Simulation summary

## Ag2SrSiS4 in I-42m
r2SCAN with spin-orbit coupling results
r²SCAN spin-splitting energy ΔE at the VBM: 0.000 meV
valence-band-edge Rashba constant calculated with r²SCAN: 0.04 eV Å
conduction-band-edge spin splitting calculated with r²SCAN: 0.000 meV
Rashba parameter at the conduction band minimum (r2SCAN): 0.03 eV Å
valence-band-edge valley splitting calculated with r²SCAN: 0.000 meV

## caesium arsenide in Pmmn, No. 59
r²SCAN results
calculated Eg: 1.06 eV

## TlAlO2 in Fd-3m, No. 227
r²SCAN results
calculated density: 6.84 g/cm³
E_hull (compound itself excluded from the hull): 57 meV atom⁻¹
E_coh per atom: 5.11 eV atom⁻¹

## MnRuP in P4/nmm, No. 129
r²SCAN results
average volume per atom: 14.6 Å³ per atom

## Mg4Au2P3 in R-3m, No. 166
r²SCAN results
ΔEf: -0.35 eV atom⁻¹

## LiFe(O2)2 in P42/n, No. 86
r2SCAN+U results
calculated Eg: 2.16 eV

## manganic hydroxide in P1, No. 1
r2SCAN+U+rVV10 results
average volume per atom: 8.2 Å³ per atom

## Li3CuO2 in Cmme, No. 67
r2SCANh results
calculated Eg: 2.75 eV

## Pd2TlSb in P-6m2, No. 187
r²SCAN results
calculated Eg: 0.00 eV

## Na2MgSi5O12 in C2, No. 5
r²SCAN results
calculated Eg: 5.76 eV

## Ba3AlSiH5 in R3m, No. 160
HSE06 results
calculated Eg: 1.29 eV

## Zr2Pt2Sn in P42/mnm, No. 136
r²SCAN results
ΔEf: -1.06 eV atom⁻¹

## LiMn2O4 in Pmc21
r2SCAN+U results
ΔEf: -2.03 eV atom⁻¹
observed: LiMn2O4 (Fd-3m): formation enthalpy -1381 kJ/mol (298 K)

## KSb4F13 in I4/m
r2SCAN+D3 results
magnetic moment per atom: 0.00 μ_B/atom

## LiCu2VSe4 in Pma2, No. 28
r2SCAN+rVV10 results
calculated density: 4.68 g/cm³
E_hull (compound itself excluded from the hull): 46 meV atom⁻¹
E_coh per atom: 3.90 eV atom⁻¹

## BaCu2O2 in I41/amd, No. 141
r²SCAN results
rigidity modulus: 23 GPa
elastic modulus: 62 GPa

## palladium dichloride in C2/c, No. 15
G0W0 from r2SCAN (with r2SCAN's spin-orbit coupling added) results
calculated smallest direct gap from G0W0 with spin-orbit coupling: 2.88 eV
calculated minimum direct gap minus fundamental gap from G0W0 with spin-orbit coupling: 0.40 eV

## K2CdZnF6 in Fm-3m, No. 225
r²SCAN results
magnetic moment per atom: 0.00 μ_B/atom

## NaAlP8 in P-1, No. 2
HSE06 results
calculated Eg: 1.18 eV

## IO2 in Fdd2
evGW0 from PBE results
smallest direct gap from eigenvalue self-consistent GW0: 4.00 eV

## Li3AgF6 in R-3, No. 148
r²SCAN results
calculated density: 3.67 g/cm³
E_hull (compound itself excluded from the hull): 63 meV atom⁻¹
E_coh per atom: 3.63 eV atom⁻¹

## Cu2WSe4 in I-42m
r2SCAN+rVV10 results
calculated density: 6.33 g/cm³
E_coh per atom: 4.29 eV atom⁻¹

## Mn6Ru2Ag in I4/mmm, No. 139
r²SCAN results
magnetic moment per atom: 0.00 μ_B/atom

## WCrPt2 in Pmm2, No. 25
r²SCAN results
rigidity modulus: 106 GPa
elastic modulus: 279 GPa

## ThCo2Be2 in I4/mmm
r²SCAN results
ΔEf: -0.15 eV atom⁻¹

## FeIBrF in P42mc, No. 105
r2SCAN+rVV10 results
calculated direct band gap: 0.24 eV

## Li3MnH6 in P21/c, No. 14
r²SCAN results
magnetic moment per atom: 0.20 μ_B/atom

## Lu4O4TeSe in P2/m
rev-vdW-DF2 results
calculated density: 9.42 g/cm³
E_hull (compound itself excluded from the hull): 48 meV atom⁻¹

## NbGa3 in I4/mmm, No. 139
PBE results
calculated density: 7.79 g/cm³
E_hull (compound itself excluded from the hull): -19 meV atom⁻¹
E_coh per atom: 4.02 eV atom⁻¹
electronic density of states at the Fermi level N(EF): 0.18 per eV per atom

## AgPN2 in I-42d, No. 122
HSE06 results
calculated Eg: 3.37 eV

## CuZn2AlTe4 in Pmn21, No. 31
r²SCAN results
calculated Eg: 1.71 eV

## La2GaMoO6 in P21/c, No. 14
r²SCAN results
average volume per atom: 12.6 Å³ per atom